When orthorhombic Ta2O5 (tantala) [#65] is calculated with PBE0@PBE, the calculated smallest direct gap is 5.203 eV. Experimentally, Ta2O5 (Amm2) has a band gap of 4.0 eV (powder, diffuse reflectance). We ran DFT (PBE) on monoclinic Pb2YTaS6 [#12] (cell parameters taken from Pb2BiTaS6) and found that its me* is 0.47 m_0. When monoclinic Ta5NbN6 [#8] (at a pressure of 20 GPa) is calculated with DFT (PBE), the calculated electronic band gap is 0.00 eV. We ran DFT (PBE) on a 2D slab of GaSe (gallium selenide) (remark: without LO-TO splitting) and found that its top zone-centre optical mode is 294 1/cm. When rhombohedral Mg2Cd4HgSe7 [#160] is calculated with PET-MAD-S 1.6 (machine-learned potential), the bulk modulus is 48 GPa. We ran PBE+D3(BJ) on orthorhombic W3ZrSe8 [#25] (under uniaxial strain of +1% in the [001] direction) and found that its cell volume per atom is 20.8 Å³ per atom. When L12 Pt3In [#221] is calculated with DFT (PBE), the C44 is 85.54 GPa, the polycrystalline Poisson's ratio ν (Hill average) is 0.347, the polycrystalline longitudinal sound velocity is 4.079 km/s, the transverse elastic wave velocity in the polycrystal is 1.976 km/s and the θD from the mean sound velocity is 258.8 K. As measured, it has a Debye temperature of 272 K (Cu3Au type, calorimetric, extrapolated to 0 K). We ran DFT (PBEsol) on rhombohedral Re3O4 [#166] (at a pressure of 9 GPa) and found that its D(E) averaged from about 0.4 eV below to about 0.4 eV above EF is 0.438 states/eV per atom. We ran SevenNet-0 (machine-learned potential) on tetragonal ZrVIrSi2 [#119] (remark: without LO-TO splitting) and found that its top zone-centre optical mode is 497 1/cm. We ran PET-OMat-S (machine-learned potential) on cubic NiZn3 [#221] (cell parameters taken from NiPt3) and found that its bulk modulus is 70 GPa. When Ti2Nb3N5 [P-6m2] (+1.6% biaxial strain in the (0001) plane) is calculated with DFT-LDA, the cell volume per atom is 10.3 Å³ per atom. When monoclinic ordered Ge0.125Si0.875 [#6] (under uniaxial strain of +2.4% in the [001] direction) is calculated with GFN1-xTB (tight binding), the lowest zone-center optical phonon frequency (negative if imaginary) is 75.65 1/cm. When trigonal Sc2Ge2Te5 [#164] (under biaxial strain of +1% in the (11-20) plane) is calculated with rev-vdW-DF2, the calculated electronic band gap is 0.68 eV. When rhombohedral GaP (gallium phosphide) [#166] is calculated with RPBE, the formation enthalpy is -0.28 eV/atom. In experiments on GaP (sphalerite, F-43m), the formation enthalpy is -24.4 kcal/mol (298 K, dissociation pressure). We ran DFT (PBEsol) on GaAl4P5 [R3m] and found that its calculated electronic band gap is 1.40 eV. We ran PET-OMAD-S (machine-learned potential) on orthorhombic SrTaP2Cl [#46] and found that its formation enthalpy is -0.96 eV/atom.